With DFT-r2SCAN, we obtain for tetragonal CsCaAs (No. 129) (remark: without LO-TO splitting) a highest zone-center phonon frequency of 219 cm-1.
Calculations on RbTaF3 (Pm-3m) (-0.75% biaxial strain in the (001) plane) with AM05 yield a density of states within about 0.2 eV of the Fermi level of 1.095 states/eV per atom.
With DFT-PBEsol, we obtain for TaNbAu2 (P4/mmm) a bulk modulus of 209 GPa.
Calculations on Sc2In2AlN5 (R-3m) with DFT-HSE06 yield a calculated smallest direct gap of 2.982 eV.
Calculations on tetragonal Ag4SnSb (No. 123) with PET-OMat-S (machine-learned potential) yield a lowest optical phonon at the zone centre (negative if imaginary) of 44.43 cm⁻¹.
With DFT-PBEsol, we obtain for rhombohedral Ag8SF6 (No. 148) a volume of 15.5 Å³/atom.
With MACE-MPA-0 (machine-learned potential), we obtain for orthorhombic PbGe2Si5 (No. 25) a volume of 23.3 Å³/atom.
With DFT-HSE06, we obtain for orthorhombic Rb2Cu2HfS4 (No. 21) (+3% [001] uniaxial strain) a calculated smallest direct gap of 3.467 eV, an energy relative to the unstrained cell of 4.114 meV/atom and a uniaxial stress, positive in tension of 1.736 GPa.
With EV93, we obtain for CaAlGa3O7 (P1) a calculated band gap of 3.53 eV.
Calculations on tetragonal AgPtCu (No. 129) with DFT-PBEsol yield a bulk modulus of 180 GPa.
Calculations on InAlPSb (R3m) (-1.2% biaxial strain in the (0001) plane) with vdW-DF-C09 yield a density of states within about 0.2 eV of the Fermi level of 0.072 states/eV per atom.
With DFT-PBEsol, we obtain for K2AuH (R-3m) a formation energy of -0.10 eV/atom.
With DFT-PBEsol, we obtain for cubic ZrV4W (No. 216) a volume of 14.8 Å³/atom.
With DFT-HSE06, we obtain for PbNb2O6 (C2/m) (+1.5% biaxial strain in the (001) plane) a calculated band gap of 3.82 eV.
Calculations on orthorhombic Mg3Ti3In2 (No. 38) with DFT (LDA) (remark: doubtful: it includes the strain energy of another functional's geometry) yield a formation energy of -0.05 eV/atom.
Calculations on tetragonal RhAg2Ga (No. 123) with PET-MAD-S 1.6 (machine-learned potential) yield a lowest optical phonon at the zone centre (negative if imaginary) of 95.43 cm⁻¹.
Calculations on Sr2HgO2Cl2 (C2/m) (-1% biaxial strain in the (001) plane) with DFT-PBEsol (remark: without LO-TO splitting) yield a highest zone-center phonon frequency of 610 cm-1.
With DFT-r2SCAN, we obtain for trigonal Cu3AuSn2 (No. 164) a resistivity times mean free path, ρλ (along c) of 10.27 10⁻¹⁶ Ω m².
Calculations on rhombohedral ScCuAu3Sn (No. 160) with PET-MAD-S 1.6 (machine-learned potential) (remark: doubtful: the cell and its end members may not have kept one structure) yield an energy of mixing from ScCu4Sn and ScAu4Sn in the F-43m structure of -44.06 meV/atom.
Calculations on monoclinic La2YCu3O6 (No. 12) with MACE-MPA-0+D3(BJ) (machine-learned potential) yield a bulk modulus of 110 GPa.
Calculations on tetragonal Zn2GaPN4 (No. 82) with optPBE-vdW yield a mean electron effective mass of 0.28 m_e.
Calculations on tetragonal MgLaCu2Al (No. 119) with PET-OMat-S (machine-learned potential) yield a volume of 20.0 Å³/atom.
With DFT-HSE06, we obtain for η-trimanganese dinitride (No. 139) (-0.8% [001] uniaxial strain) a calculated band gap of 0.00 eV.
With DFT-PBEsol, we obtain for InAl3Sb2As2 (R3m) (remark: without LO-TO splitting) a highest zone-center phonon frequency of 361 cm-1.
Calculations on orthorhombic CaLaGaSi (No. 38) with DFT-HSE06 yield a density of states within about 0.2 eV of the Fermi level of 0.310 states/eV per atom and a mean Fermi velocity of 3.984 10⁵ m/s.
Calculations on tetragonal Mg3Ga (No. 139) with MACE-MPA-0 (machine-learned potential) yield a formation energy of -0.07 eV/atom.
Calculations on orthorhombic tridymite (silicon(IV) oxide) (No. 20) (-3% [001] uniaxial strain) with DFT-HSE06 yield a calculated smallest direct gap of 7.479 eV. In the lab, unstrained SiO2 (P42/mnm) shows an optical gap of 8.75 eV (single crystal, 290 K, optical absorption threshold).
Calculations on ZrRu3O8 (Immm) with DFT-r2SCAN yield a density of 6.550 g/cm³, a mean distance to the nearest neighbour of 1.963 Å, a lattice constant a of 6.199 Å, a lattice constant b of 6.527 Å, a lattice constant c of 6.547 Å and a mean distance from the Zr site to its 6 nearest neighbours of 2.083 Å.
Calculations on 2H-molybdenum(IV) telluride with rVV10 yield a lowest optical phonon at the zone centre (negative if imaginary) of 22.93 cm⁻¹, a mean lattice thermal conductivity at 300 K of 14.50 W/(m K), a lattice thermal conductivity across the c axis at 300 K of 20.47 W/(m K) and a mean lattice thermal conductivity at 300 K with a single isotope of each element of 15.39 W/(m K). Experiment gives it a thermal conductivity of 2.5 W/(m K) (single crystal, along c, 300 K, TDTR) and a thermal conductivity of 19 W/(m K) (single crystal, in the basal plane, 300 K, beam-offset TDTR).
With HISS, we obtain for LaAu2AgAl2 (P-3m1) (on the lattice of SrAu2AgAl2) a calculated band gap of 0.00 eV.
Calculations on monoclinic YCoNi3Sn (No. 10) with DFT-PBEsol yield a longitudinal speed of sound in a polycrystal of 5.484 km/s, a transverse speed of sound in a polycrystal of 2.946 km/s and an elastic Debye temperature of 400.1 K.
Calculations on orthorhombic Ti2TaMoSi4 (No. 25) with DFT-r2SCAN yield a density of 6.693 g/cm³, a mean distance to the nearest neighbour of 2.612 Å, a lattice constant a of 3.005 Å, a lattice constant b of 8.075 Å, a lattice constant c of 4.958 Å and a mean distance from the Ta site to its 12 nearest neighbours of 2.792 Å.